sodium tungstate (Na₂WO₄) in I4̄2m by HSE06 -> average volume per atom 19 Å³ per atom; vs observed: Na2WO4 (Fd-3m): volume 13.59 Å³/atom (298 K, diffraction)
CeAu₂Cd in Fm3̄m by v2-sregTM -> magnetic moment 0.3 Bohr magnetons per atom
ordered Fe₂Sb₀.₅As₀.₅ in Imma by HSE06 -> magnetic moment 2.0 Bohr magnetons per atom
Ba₆Se₃TeS₂ in C2/m by HSE06 -> formation enthalpy -2.2 eV per atom